DFT results

crystal & symmetry & case & theory & remark & result & experiment \\
\hline
Al1 Hf1 Mg4 Pd4 & Cmmm, orthorhombic & - & r2SCAN & - & atomic volume 16.9 A^3/atom & - \\
Lu1 O6 Sc3 & R3, rhombohedral & ion: Cu, by: interstitial, directions: 1 & a search for hops corrected in HSE06 (with a learned potential, which alone relaxed some or all structures) & - & copper interstitial migration energy along the most favorable pathway (HSE06) 1.20 eV & - \\
Cd6 Cl1 H1 S7 Zn1 & Pmn2$_{1}$, orthorhombic & - & HSE06 & - & computed bandgap energy 2.44 eV & - \\
(001)-oriented Al6 Ni3 Ru2 surface & Immm, orthorhombic & spin-unpolarized & LDA & - & surface formation energy 2.19 J/m² & - \\
Ta2Pd2C & P-3m1 & no spin & r2SCAN & - & atomic volume 14.6 A^3/atom & - \\
lithium gallium sulfide & P$\bar{4}$m2, tetragonal & - & r2SCAN+rVV10 & - & magnetic moment per atom 0.00 μB per atom & - \\
Mo1 Na1 S1 Se1 & P$\bar{1}$, triclinic & - & r2SCAN+rVV10 & - & bulk modulus B$_{0}$ 79 GPa & - \\
B4 Si1 Ti3 & P$\bar{6}$m2, hexagonal & - & r2SCAN & - & density ρ 4.35 g/cm³; energy relative to competing phases 63 meV per atom; cohesion energy 6.41 eV/atom; total density of states (TDOS) at E$_{F}$ 0.21 per eV per atom & - \\
B4 Ho1 Sc1 & P6/mmm, hexagonal & - & r2SCAN & - & formation energy per atom -0.79 eV/atom & - \\
Au2 B4 Nb1 Ti2 & R$\bar{3}$m, rhombohedral & spin-unpolarized & r2SCAN & - & formation energy per atom -0.75 eV/atom & - \\
(411)-oriented Al1 Te3 surface & Ibam, orthorhombic & - & r2SCAN+D4 & perhaps lowered by a distortion & surface formation energy 0.10 J/m² & - \\
F3 Hg1 Rb1 & Pnma, orthorhombic & - & HSE06 & - & atomic volume 18.6 A^3/atom & F3 Hg1 Rb1 (Pm-3m): volume 17.86 Å³/atom (diffraction) \\